Calculated properties

MnCo₅Ga₄ in P4/mmm / r²SCAN / mean atomic volume: 11.7 A^3/atom
ZrTaN₃ in Pnma / r²SCAN / mean atomic volume: 10.6 A^3/atom
NiSc₇Br₁₂ in R3̄ / r2SCAN+rVV10 / mean atomic volume: 25.9 A^3/atom
Lu4MnS7 in Cm / r²SCAN / mean atomic volume: 20.8 A^3/atom
BaHg₁₂Cd₁₁O₂₄ in C2/m, no spin / r2SCANh / mean atomic volume: 16.4 A^3/atom
YInTe₂ in R3̄m / HSEsol / mean atomic volume: 32.7 A^3/atom
HfV₃O₉ in P2₁/c / r2SCAN+U / mean atomic volume: 13.7 A^3/atom
Nb₃Si₂ in P4/mbm / r²SCAN / mean atomic volume: 15.9 A^3/atom
CsCeCdTe₃ in Cmcm / r2SCAN+rVV10 / mean atomic volume: 38.8 A^3/atom
ordered MgTe₀.₅Se₀.₅ in I4̄2d / r2SCAN+rVV10 / mean atomic volume: 29.5 A^3/atom
Ba7BiW8O32 in P1 / B3LYP / mean atomic volume: 17.5 A^3/atom
Ag2SeO4 in Fddd / HSEsol / mean atomic volume: 14.5 A^3/atom; vs observed: volume = 14.60 Å³/atom (diffraction)